{"compound": "FeRbSe₂", "space_group": "C2/c, no. 15", "system": "+1.6% biaxial strain parallel to (010), zero out-of-plane strain", "method": "HSE06", "highest Gamma-point phonon wavenumber of the calculated cell [cm^-1]": 296.9, "maximum local spin moment [μ_B]": 3.756, "energy relative to the unstrained structure [meV/atom]": 2.142, "mean in-plane normal stress in the tension-positive convention [GPa]": 0.653, "measured": "unstrained FeRbSe2 (C2/c): ordered moment = 2.66 μB (for Fe, by neutron diffraction)"}
{"compound": "Cu₂MgY", "space_group": "P4/mmm, no. 123", "system": "using the MgScCu₂ cell parameters", "method": "PBEsol", "N(E) within ~0.2 eV of E_F [states/eV per atom]": 0.526, "average band velocity magnitude at E_F [10⁵ m/s]": 5.735, "direction-averaged Drude plasma frequency [eV]": 5.899, "Drude plasma frequency for light polarized in the basal plane [eV]": 5.818, "free-carrier plasma energy in the c direction [eV]": 6.058, "ρ × λ (directional average) [10⁻¹⁶ Ω m²]": 9.886}
{"compound": "CuBC4N4", "space_group": "P-43m", "method": "PBEsol+DMFT", "largest local d moment surviving at long times in the paramagnet [μ_B]": 0.000, "largest instantaneous d-electron local moment [μ_B]": 0.348}
{"compound": "ordered Zn₀.₂₅Cd₀.₇₅S₀.₅Te₀.₅", "space_group": "Fmm2, no. 42", "method": "PBEsol", "E_form [eV/atom]": -0.49}
{"compound": "Be2Zn3S4Se", "space_group": "I-4m2", "method": "PBE0", "bulk modulus [GPa]": 81}
{"compound": "Sc2AsO2", "space_group": "I4/mmm", "method": "LDA", "N(E) within ~0.2 eV of E_F [states/eV per atom]": 0.127}
{"compound": "XA-type CoFe₂Si", "system": "-0.75% equibiaxial strain in (001)", "method": "SCAN+rVV10", "magnetic moment per atom [μB/atom]": 1.25, "measured": "unstrained CoFe2Si (inverse Heusler Xa (Hg2CuTi type), F-43m): saturation moment per atom = 1.248 μB"}
{"compound": "F₄Fe", "space_group": "Cmmm, no. 65", "system": "+1.5% strain along the [100] axis, no transverse cell relaxation", "method": "HSE06", "remark": "not the ground state", "magnetic moment per atom [μB/atom]": 0.00}
{"compound": "Zn6SeTe5", "space_group": "P-4m2", "method": "r2SCAN", "remark": "doubtful", "mean phonon thermal conductivity κ_ph at a temperature of 300 K [W/mK]": 12.12, "κ_L perpendicular to c at 300 K [W/mK]": 13.00, "κ_L,c(300 K) [W/mK]": 10.36, "isotopically pure lattice thermal conductivity κ_pure at 300 K, averaged over x, y and z [W/mK]": 12.53}
{"compound": "NbRu₂Ta₂W", "space_group": "Cmmm, no. 65", "method": "r2SCAN", "lowest optical phonon frequency at Γ (imaginary shown as negative) [cm^-1]": 100.5}
{"compound": "fct FePt", "method": "WC", "N(E) within ~0.2 eV of E_F [states/eV per atom]": 0.674, "average band velocity magnitude at E_F [10⁵ m/s]": 4.838, "DOS spin polarization near E_F [%]": -39.69, "maximum local spin moment [μ_B]": 2.943, "measured": "ordered moment = 2.8 μB (for Fe, by neutron diffraction, on a bulk sample)"}
{"compound": "GaGeSr₂", "space_group": "Amm2, no. 38", "method": "PET-MAD-S 1.6 (machine-learned potential)", "VRH shear modulus G [GPa]": 29.34, "E_VRH [GPa]": 70.10, "Hill-averaged Poisson ratio": 0.195, "polycrystalline P-wave velocity [km/s]": 4.171, "transverse wave speed c_T in a polycrystalline solid [km/s]": 2.568, "Θ_D (elastic) [K]": 272.6}
{"compound": "KMg₄Sr", "space_group": "F4̄3m, no. 216", "method": "MACE-MPA-0 (machine-learned potential)", "E_form [eV/atom]": 0.04}
{"compound": "AsGa₃P₂", "space_group": "P6₃mc, no. 186", "method": "PBEsol", "atomic volume [Å³/atom]": 20.9}
{"compound": "K2NiF4-type Ca2SiO4", "space_group": "I4/mmm", "system": "+1% biaxial strain in the (100) plane", "method": "r2SCAN", "remark": "without LO-TO splitting", "ω_max(Γ) [cm^-1]": 762}
{"compound": "ordered Si₀.₅Ge₀.₅O₂", "space_group": "C222₁, no. 20", "method": "HSE06+BSE", "E_b^exc of the direct-exciton ground state [eV]": 1.203, "lowest bright exciton energy [eV]": 5.576, "index of refraction at 589 nm (excitons included)": 1.645}